rev-vdW-DF2 run on omega-phase titanium finished: volume = 16.8 Å³ per atom; vs experiment: Ti (P63/mmc): volume 17.66 Å³/atom (diffraction)
r2SCAN run on stibiocolumbite (SbNbO4), (001) biaxial strain, ε = +1% finished: volume = 13.8 Å³ per atom; vs experiment: unstrained SbNbO4 (Pna21): volume 13.47 Å³/atom (diffraction)
PW91 run on Ag5 Cu1 Sn2 (Pmm2), +0.5% uniaxial strain parallel to [010] finished: volume = 18.8 Å³ per atom
SevenNet-0 (machine-learned potential) run on Br5 Cd1 Cs3 (I4/mcm) finished: volume = 43.7 Å³ per atom; vs experiment: volume 40.29 Å³/atom (diffraction)
MACE-MPA-0 (machine-learned potential) run on 39R-carborundum, (11-20) biaxial strain, ε = -1.5% finished: volume = 10.3 Å³ per atom; vs experiment: unstrained SiC (P3m1): volume 10.35 Å³/atom (diffraction)
PBE+U run on Cr2 O6 Os1 (P42/mnm) finished: volume = 10.7 Å³ per atom
MACE-MPA-0 (machine-learned potential) run on Cd2 Pb1 S3 (P1) (remark: doubtful: the cells may differ in a second way, such as a distortion that only some of them made, so their differences needn't come from the stated change) finished: volume = 26.1 Å³ per atom
PET-OMAD-S (machine-learned potential) run on InGa2As3 (Cm) finished: volume = 24.5 Å³ per atom
PBEsol run on Zr4HfO10 (R-3m), +1% biaxial strain in the (0001) plane finished: volume = 10.9 Å³ per atom
GFN1-xTB (tight binding) run on Mo1 S2 Se2 W1 (P3m1) finished: volume = 18.1 Å³ per atom
PBE+D3(BJ) run on Al1 As4 Ga6 N3 (R3m), (0001) biaxial strain, ε = -1% finished: volume = 17.6 Å³ per atom
LDA run on Co2C (Pnnm) finished: volume = 8.6 Å³ per atom; vs experiment: volume 9.38 Å³/atom (diffraction)
LDA run on Bi1 La1 O3 (R3c) finished: volume = 16.4 Å³ per atom
SevenNet-0 (machine-learned potential) run on fluorite MgF2 (Fm-3m) finished: volume = 10.5 Å³ per atom; vs experiment: MgF2 (P42/mnm): volume 10.73 Å³/atom (diffraction)
PBEsol run on Ba1 Ca1 Hf1 O6 Zr1 (Pm), +2% uniaxial strain parallel to [100] finished: volume = 14.1 Å³ per atom
Stillinger-Weber (force field) run on Cd1 Hg1 S1 Te1 (R3m), at 1 GPa finished: volume = 28.6 Å³ per atom